Formula	Symmetry	Case	Method	Remark	Result	expt.
Au₂SnSb	#166	+1.5% biaxial strain in the (11-20) plane	optB88-vdW	-	volume 25.0 A^3/atom	-
MgTiPd₂	#225	-	BEEF-vdW	without LO-TO splitting	ω_max(Γ) 271 cm⁻¹	-
MgHfBi	#129	-	vdW-DF2	-	density of states within about 0.2 eV of the Fermi energy 0.387 states/eV per atom	-
AlSc2Zr	P4/mmm	on the lattice of MgSc2Zr	SOGGA	-	density of states within about 0.2 eV of the Fermi energy 1.038 states/eV per atom; average electron speed at the Fermi level 2.391 10⁵ m/s	-
Ru₂W₃C₂N₃	#187	-	SCAN	-	net magnetization 0.19 μ_B/atom	-
AlGeTe₂	#166	-	MACE-MPA-0 (machine-learned potential)	-	volume 26.0 A^3/atom	-
ilmenite-type MgTiO₃	-	-4.5% uniaxial strain along [0001], other dimensions held	HSE06+BSE	-	exciton binding energy (lowest direct state) 0.913 eV; lowest bright exciton energy 4.438 eV; refractive index at 589 nm including excitonic effects 2.255	unstrained MgTiO3 (geikielite (hexagonal), R-3): refractive index = 2.19 (mean index)
LaSbS2F2	Pmn21	+0.75% biaxial strain in the (001) plane	PBEsol	without LO-TO splitting	ω_max(Γ) 362 cm⁻¹	-
Bi₂Rh	#12	-	PET-MAD-S 1.6 (machine-learned potential)	-	max. Γ phonon freq. (computed cell) 131.8 cm⁻¹	-
CuIr₃	#65	-	PBEsol	-	volume 13.6 A^3/atom	-
wurtzite GaAs	#186	-	PBEsol	-	volume 22.6 A^3/atom	GaAs (F-43m): volume = 22.59 Å³/atom (diffraction)
LiAg₃TiS₄	#215	-	PBEsol	-	me* 1.69 mₑ	-
VIrCo	#194	-	SevenNet-0 (machine-learned potential)	-	enthalpy of formation -0.32 eV atom⁻¹	-
Sc3Hf2AlRh6	Immm	-	r²SCAN	-	enthalpy of formation -1.04 eV atom⁻¹	-
ordered LuBr₀.₅Cl₀.₅I₂	#6	-	HSE06+D3(BJ)	-	B0 18 GPa	-
HfFeIrZn	#216	-	PBEsol	-	lowest ω_opt(Γ) (< 0 if imaginary) 158.5 cm⁻¹	-